Simulation summary

HSE06 hybrid DFT predicts that the (101) surface of VAu3 (space group P4/nmm) (9.1 Å film) has a calculated band gap of 0.00 eV.

PBEsol+DMFT gives the (10-10) face of Co<sub>2</sub>Fe<sub>2</sub>NiPt (space group P-3m1) (3.5 Å thick film) a calculated band gap of 0.00 eV.

HSE03 gives a thin film exposing the (11-20) face of BiHfSbZr (approximately 10 Å thick) a calculated band gap of 0.00 eV.

HSE06 hybrid DFT predicts that the (11-20) face of I<sub>2</sub>RbTl (space group R3m) (7.4 Å thick film) has a calculated band gap of 3.48 eV.

HSE06 hybrid DFT gives AsRhSr (space group P6<sub>3</sub>/mmc) a calculated band gap of 0.00 eV.

r2SCAN+SOC gives the (1 0 0) face of As<sub>2</sub>Ba<sub>2</sub>Mn<sub>3</sub>O<sub>2</sub> (space group I4/mmm) (3.9 Å thick film) (remark: not the ground state) a calculated band gap of 0.00 eV.

HSEsol predicts that the (1 0 0) face of As<sub>2</sub>MnPdSr (space group I-4m2) (8.3 Å thick film) has a calculated band gap of 0.00 eV.

DFT (PBEsol) gives AlTeZr (space group P4/nmm) a calculated band gap of 0.00 eV.

vdW-DF-C09 predicts that the (10-11) face of Rh<sub>3</sub>Sn<sub>4</sub> (space group R-3m) (7.0 Å thick film) has a calculated band gap of 0.00 eV.

HSE06 hybrid DFT predicts that the (11-20) surface of CdIn4As4Se (space group R3m) (8.6 Å film) has a calculated band gap of 1.49 eV.

HISS+SOC gives the (11-20) surface of Sr3NBi (space group P63/mmc) (7.2 Å film) a calculated band gap of 0.00 eV. Experiment gives bulk Sr3NBi (Pm-3m) a band gap of 0.89 eV (powder, diffuse reflectance).

DFT (PBEsol) predicts that the (1 1 0) face of Fe<sub>5</sub>GaV<sub>4</sub> (space group P4/mmm) (4.0 Å thick film) (remark: doubtful) has a calculated band gap of 0.00 eV.

SCAN+rVV10 gives ordered TaSi<sub>1.5</sub>Ge<sub>0.5</sub> (space group Amm2) a calculated band gap of 0.00 eV. In the lab, TaSi1.5Ge0.5 (alloy) shows a band gap of 0 eV (metallic, no gap).

DFT (PBEsol) gives the (1 1 0) face of AuB<sub>2</sub>Zr<sub>2</sub> (space group Cmmm) (6.1 Å thick film) a calculated band gap of 0.00 eV.

HSE06 hybrid DFT predicts that the (11-20) face of AcNaPo<sub>2</sub> (space group R-3m) (7.2 Å thick film) has a calculated band gap of 1.33 eV.

TASK gives the (11-20) face of BiSn<sub>2</sub>Zn (space group R3m) (6.5 Å thick film) a calculated band gap of 0.00 eV.

DFT (PBEsol) predicts that the (1 1 0) face of Al<sub>4</sub>Co<sub>2</sub>Cu (space group I4/mmm) (9.8 Å thick film) has a calculated band gap of 0.00 eV.

HISS predicts that the (1 0 0) face of AlAu<sub>4</sub>Ti<sub>3</sub> (space group I4/mmm) (6.6 Å thick film) has a calculated band gap of 0.00 eV.

HSE06 hybrid DFT gives a (100) film of PdZrAs2 (about 8 Å thick (on the ordered crystal's own axes), with Zn for the outermost Pd) a calculated band gap of 0.00 eV.

HSE06 hybrid DFT gives the (10-10) face of AlCu<sub>5</sub> (space group P-62m) (7.6 Å thick film) a calculated band gap of 0.00 eV.

r2SCAN meta-GGA gives the (1 1 0) face of Au<sub>2</sub>SnSr<sub>3</sub> (space group P4/mmm) (8.0 Å thick film) a calculated band gap of 0.00 eV.

HSE12 predicts that the (10-11) face of Fe<sub>3</sub>Ga<sub>2</sub> (space group R-3m) (6.7 Å thick film) has a calculated band gap of 0.00 eV.

HSE06 hybrid DFT gives Sr3SiO (space group Pnma) a calculated band gap of 0.84 eV. Experimentally, it has a band gap of 0.84 eV (powder, diffuse reflectance).

HSE06 hybrid DFT predicts that the (1 1 1) face of Al<sub>2</sub>CTi<sub>6</sub> (space group Fm-3m) (4.7 Å thick film) has a calculated band gap of 0.00 eV.

r2SCAN+rVV10 predicts that the (1 1 0) face of Ba<sub>2</sub>BiFeO<sub>6</sub> (space group Fm-3m) (5.8 Å thick film) (remark: not the ground state) has a calculated band gap of 1.20 eV.

HSE06 hybrid DFT gives ordered Cd<sub>0.25</sub>Zn<sub>0.75</sub>S<sub>0.5</sub>Se<sub>0.5</sub> (space group Cm) a calculated band gap of 2.35 eV.

HSE06 hybrid DFT gives a (100) film of MgRh2Zn2 (about 14 Å thick (on the ordered crystal's own axes), with Al for the outermost Zn) a calculated band gap of 0.00 eV.

HSE06 hybrid DFT gives Au<sub>2</sub>RhY (space group I4/mmm) a calculated band gap of 0.00 eV.

PBEsol+DMFT gives Co<sub>2</sub>NiPd (space group P-6m2) a calculated band gap of 0.00 eV.

HSE12 gives Al3NiPt (space group P3m1) a calculated band gap of 0.00 eV.

HSE06 hybrid DFT gives a thin film exposing the (11-20) face of Au<sub>2</sub>BaMg (thickness: approx. 14 Å, indexing: ordered cell, substitution: Ag for outermost Au) a calculated band gap of 0.00 eV.

r2SCAN meta-GGA predicts that the (11-20) face of CaLa<sub>2</sub>P (space group R-3m) (6.0 Å thick film) has a calculated band gap of 0.00 eV.